When IrCo in R-3m (-0.8% uniaxial strain along [11-20]) is calculated with DFT-LDA (remark: not the ground state), the cell volume per atom is 12.0 Å³/atom.

When Al4Te2SeS in P3m1 (-0.8% biaxial strain in the (0001) plane) is calculated with DFT (PBEsol), the theoretical energy band gap is 0.76 eV.

We ran DFT (PBEsol) on Dy2Hf2O7 in Fd-3m (+1.5% uniaxial strain along [110], other dimensions held) and found that its maximum local spin moment is 4.820 Bohr magnetons and its uniaxial normal stress (compression negative) is 4.372 GPa.

In the lab, GaN (P63mc) at ambient pressure shows a highest zone-centre phonon of 692 cm⁻¹ (300 K, inelastic x-ray scattering). We ran DFT (PBEsol) on wurtzite GaN (at 12 GPa) (remark: without LO-TO splitting) and found that its highest optical phonon frequency at Γ is 729 cm⁻¹.